Simulation summary

4Hb-TaS2
functional: r2SCAN+rVV10
volume: 19.3 Å³/atom
lab value: TaS2 (Fmm2): volume 35.06 Å³/atom (diffraction)

NiAs-type PtSb (P63/mmc)
functional: PBEsol
magnetic moment: 0.00 μB/atom

Er2ZnS4 (No. 62)
functional: HSE06
remark: 4f levels left out
calculated least direct gap: 3.35 eV
calculated band gap with spin-orbit coupling: 3.30 eV

Ni2Si (P-62m), (10-11) surface, no spin
functional: r2SCAN
work function: 4.70 eV
lab value: Ni2Si (Pnma): work function 4.9 eV

Pb3Te4 (No. 166), (01-15) facet
functional: r2SCAN+rVV10
surface energy: 0.27 J/m2

zinc-blende InP (No. 216)
functional: HSE06
calculated least direct gap: 1.42 eV
calculated band gap with spin-orbit coupling: 1.38 eV
lab value: band gap 1.34 eV (zinc blende, 300 K), band gap 1.35 eV (sphalerite, at Γ)

Y30Zr6PN35 (No. 8), without spin polarization
functional: r2SCAN
volume: 14.3 Å³/atom

Hf3ZrN4 (No. 221)
functional: r2SCAN
formation energy: -1.92 eV/atom

Y3CuGe2 (No. 62)
functional: r2SCAN+rVV10
shear modulus: 54 GPa
Young's modulus: 134 GPa

La3Ru8B6 (No. 69), (111) facet
functional: r2SCAN
surface energy: 1.91 J/m2

moissanite-6H (SiC)
functional: a search for surface states (r2SCAN)
remark: may differ on a face or cut of like energy
calculated reach of empty surface states into the gap: 0.85 eV
calculated reach of filled surface states into the gap: 0.42 eV
calculated part of the gap that surface states fill: 1.27 eV

Y5Ge2Sb2 (No. 64), (100) facet
functional: r2SCAN+rVV10
surface energy: 0.89 J/m2

MgHgS2 (P-4m2)
functional: r2SCAN
bulk modulus: 59 GPa

Ba3Mn2O8 (No. 166)
functional: r2SCAN+U
largest atomic moment: 1.53 μB
magnetisation: 0.00 T
lead of parallel spins over the best other order: -2 meV per magnetic atom

CsYZnTe3 (No. 63), (100) facet
functional: HSE06, as a correction to r2SCAN+rVV10
remark: a learned potential puts a cut that couldn't be used 0.06 J/m² lower
ionisation energy by HSE06: 3.94 eV
electron affinity by HSE06: 1.96 eV

FeCo5Ga2 (No. 139)
functional: r2SCAN
elongation of the equilibrium shape: 1
flatness of the equilibrium shape: 1
mean surface energy of the equilibrium shape: 1.999 J/m²
formation energy of a 5 nm particle: 0.052 eV per atom
sphericity of the equilibrium shape: 0.94

BaMg2S3 (C2/m), (11-1) surface
functional: r2SCAN+rVV10
surface energy: 0.62 J/m2

MgInF5 (C2/c), (10-2) surface
functional: r2SCAN
surface energy: 0.61 J/m2

CaGe(BO3)2 (No. 148), (01-12) facet
functional: r2SCAN
surface energy: 1.06 J/m2

KBO2 (R-3c)
functional: r2SCAN+rVV10
density: 2.48 g/cm³
energy above competing phases: -48 meV/atom
cohesive energy: 5.71 eV/atom
lab value: density 2.3 g/cm³ (298 K)

NaTlBaO3 (No. 9), (110) facet
functional: r2SCAN
surface energy: 0.61 J/m2

LiScGeO4 (No. 62)
functional: HSE06
calculated least direct gap: 5.98 eV

YZr3N4 (No. 221)
functional: r2SCAN
density: 6.90 g/cm³
energy above competing phases: 51 meV/atom
cohesive energy: 6.95 eV/atom
states at Fermi level: 0.28 per eV per atom

Zn2FeTi2Sb(PO4)6 (No. 1)
functional: r2SCAN+U
formation energy: -2.40 eV/atom